{"formula": "NiMgN", "sg": "P4/mmm", "xc": "vdW-DF2", "bulk modulus [GPa]": 120}
{"formula": "rock-salt sodium fluoride", "case": "+0.8% biaxial strain in the (001) plane", "xc": "DFT (PBEsol)", "volume [Å³ per atom]": 12.5, "measured": "unstrained NaF (Fm-3m): volume = 12.44 Å³/atom (303 K, diffraction)"}
{"formula": "TiHf2S2Se4", "sg": "P3m1", "xc": "r2SCAN+D3(BJ)", "formation energy [eV per atom]": -1.57}
{"formula": "Y4C3", "sg": "I-43d", "case": "at 1.5 GPa", "xc": "DFT (PBEsol)", "volume [Å³ per atom]": 16.5}
{"formula": "W2Co3Ag3", "sg": "Amm2", "case": "+0.75% shear strain between [100] and [001]", "xc": "EAM (force field)", "remark": "doubtful: the cells may differ in a second way, such as a distortion that only some of them made, so their differences needn't come from the stated change", "energy relative to the unstrained cell [meV/atom]": -24.61, "shear stress [GPa]": -3.578}
{"formula": "hexagonal tungsten carbide", "xc": "DFT (r2SCAN)", "volume [Å³ per atom]": 10.5, "measured": "volume = 10.38 Å³/atom (300 K, diffraction)"}
{"formula": "CuCr2S4", "sg": "Fd-3m", "case": "started as I41/amd", "xc": "DFT (PBEsol)", "magnetic moment [μB per atom]": 0.72, "measured": "saturation moment per atom = 0.71 μB (spinel, approximate value)"}
{"formula": "Zn5Cd3S6Te2", "sg": "P3m1", "xc": "SevenNet-0+D3(BJ) (machine-learned potential)", "formation energy [eV per atom]": -0.64}
{"formula": "AlGa3BN5", "sg": "R3m", "xc": "r2SCAN+SOC", "volume [Å³ per atom]": 10.1}
{"formula": "SnLi2MgS4", "sg": "I-42m", "xc": "DFT (r2SCAN)", "formation energy [eV per atom]": -1.23}
{"formula": "Ir4RuSi5", "sg": "Cmmm", "case": "on the lattice of RuCo4Si5", "xc": "DFT (PBEsol)", "mean distance to the nearest neighbour [Å]": 2.399, "mean distance from the Ir site to its 14 nearest neighbours [Å]": 2.583}
{"formula": "lithium nitride", "sg": "P6/mmm", "case": "-2.4% biaxial strain in the (0001) plane", "xc": "DFT (PBEsol)", "strain normal to the (0001) plane [%]": 0.230}
{"formula": "CsRbZnFeH6", "sg": "P3m1", "xc": "DFT (PBEsol)", "formation energy [eV per atom]": -0.25}
{"formula": "Zr5HfSe6", "sg": "P-62m", "xc": "r2SCAN+D3(BJ)", "calculated band gap [eV]": 0.00}
{"formula": "Hg3AsCl2Br", "sg": "Pm", "xc": "DFT (r2SCAN)", "remark": "doubtful: it includes the strain energy of another functional's geometry", "formation energy [eV per atom]": -0.49}
{"formula": "In4ZnP4Se", "sg": "R3m", "xc": "DFT (PBEsol)", "formation energy [eV per atom]": -0.28}